GFN1-xTB (tight binding) predicts that Ga5P3As2 (R3m) (-1% uniaxial strain along [0001]) has a volume of 22.9 Å3/atom. DFT-r2SCAN gives Pb2 Se1 Sn1 Te2 (Cm, No. 8) (-1.5% biaxial strain in the (100) plane) a volume of 32.1 Å3/atom. PET-OMat-S+D3(BJ) (machine-learned potential) predicts that Ca2 Ge1 N4 Ti1 (I-4, No. 82) (-1% biaxial strain in the (001) plane) has a volume of 13.8 Å3/atom. DFT-PBE predicts that Hf2 N6 Ta1 Zr3 (P3m1, No. 156) has a volume of 11.7 Å3/atom. PET-MAD-S 1.6+D3(BJ) (machine-learned potential) gives Br2 Cl2 Ta1 (Cm, No. 8) (at 3 GPa) a volume of 23.9 Å3/atom. DFT-PBEsol gives Nb1 O8 Ti2 W1 (Immm, No. 71) (+3% uniaxial strain along [100]) a volume of 11.0 Å3/atom. DFT-PBE gives Ge3Si3N8 (Pm) (+0.8% biaxial strain in the (001) plane) a volume of 11.7 Å3/atom. revPBE predicts that tetragonal PbTiO3 (P4mm) (+1.5% uniaxial strain along [110]) has a volume of 14.8 Å3/atom. In the lab, unstrained PbTiO3 (P4mm) shows a volume of 12.62 Å³/atom (298 K, diffraction). PET-OMat-S (machine-learned potential) predicts that LiAu (R-3m) has a volume of 16.1 Å3/atom. DFT (LDA) predicts that O2 Se1 Sr1 Ti1 (Pmm2, No. 25) has a volume of 16.7 Å3/atom. DFT-PBE gives Sm4Ni7Ge6 (Im-3m) a volume of 16.9 Å3/atom. DFT-PBEsol predicts that Si3TiO8 (P-43m) has a volume of 8.2 Å3/atom. DFT-PBE gives matlockite-type BaFBr (P4/nmm) (+1.2% uniaxial strain along [110]) a volume of 26.2 Å3/atom. Experiment gives unstrained BaFBr (P4/nmm) a volume of 25.20 Å³/atom (diffraction). DFT-PBEsol predicts that ordered Ta0.6Nb0.4C (R-3m, No. 166) (-1% biaxial strain in the (0001) plane) has a volume of 10.8 Å3/atom. DFT-PBEsol gives As1 In2 N1 (P-4m2, No. 115) a volume of 21.2 Å3/atom. RPBE gives Hg1 Li1 Na1 (P-6m2, No. 187) a volume of 23.5 Å3/atom.